Computed values

Rb<sub>2</sub>TcNCl<sub>5</sub> (Pnma); r²SCAN+rVV10; volume per atom 25.7 Å³ per atom
CdSnO3 (Pnma); r2SCAN; volume per atom 12.1 Å³ per atom
KNaF2 (Fd-3m); r2SCAN; volume per atom 15.3 Å³ per atom
NaNiHF<sub>2</sub> (P4/mmm); r²SCAN+rVV10; volume per atom 10.5 Å³ per atom
silver manganese oxide Ag<sub>3</sub>MnO<sub>4</sub> (P-43n); PBE; volume per atom 14.5 Å³ per atom
samarium nickel arsenide SmNiAs (P6<sub>3</sub>/mmc); PBE; volume per atom 19.2 Å³ per atom
Ca<sub>3</sub>CdPb<sub>2</sub> intermetallic (Cmmm), ISPIN = 1; r2SCAN; volume per atom 29.1 Å³ per atom
K3TaS4 (Pnma); r²SCANh; volume per atom 29.6 Å³ per atom; vs measured: volume 29.71 Å³/atom (293 K, diffraction)
zinc aluminum zirconium nitride ZnAl<sub>3</sub>ZrN<sub>5</sub> (P3m1); r2SCAN; volume per atom 11.4 Å³ per atom
Li4SnS4 (P42/nmc); r2SCAN; volume per atom 20.9 Å³ per atom
manganese oxide MnO<sub>2</sub> (Pbcn); r2SCAN; volume per atom 9.0 Å³ per atom; vs measured: MnO2 (P42/mnm): volume 9.25 Å³/atom (diffraction)
beta-Be<sub>3</sub>N<sub>2</sub>; r2SCAN; volume per atom 6.8 Å³ per atom; vs measured: Be3N2 (Ia-3): volume 6.75 Å³/atom (diffraction)
LaCo<sub>2</sub>AsN (Cmcm); r2SCAN; volume per atom 14.6 Å³ per atom
TaO(AsO<sub>4</sub>) (P4/n); r2SCAN; volume per atom 12.4 Å³ per atom
rubidium zinc antimonide RbZn<sub>3</sub>Sb<sub>3</sub> (Fmmm); r²SCAN+rVV10; volume per atom 29.6 Å³ per atom
lithium selenide Li<sub>2</sub>Se (P6<sub>3</sub>mc); r²SCAN+D4; volume per atom 17.2 Å³ per atom; vs measured: Li2Se (Fm-3m): volume 18.05 Å³/atom (diffraction)
rhombohedral BaCeO3 (R-3c); PBE; volume per atom 17.4 Å³ per atom; vs measured: volume 17.32 Å³/atom (diffraction)
Cs4Cu3O4 (I-4); r²SCAN+rVV10; volume per atom 23.1 Å³ per atom
ordered Cs<sub>0.5</sub>Li<sub>0.5</sub>Cl (I-4m2); r²SCAN+rVV10; volume per atom 27.0 Å³ per atom
potassium silver fluoride KAg<sub>2</sub>F<sub>7</sub> (C2); BEEF-vdW; volume per atom 18.6 Å³ per atom
lithium vanadium iron germanide LiVFeGe (F-43m); PBE; volume per atom 11.7 Å³ per atom
BaSn<sub>6</sub> intermetallic (Cmcm); r2SCAN; volume per atom 34.2 Å³ per atom
potassium ruthenium nitride KRuN (P4/nmm); r²SCAN+rVV10; volume per atom 21.6 Å³ per atom
lithium cobalt ruthenium oxide Li<sub>3</sub>Co<sub>2</sub>RuO<sub>6</sub> (C2/m); r²SCAN+U; volume per atom 9.2 Å³ per atom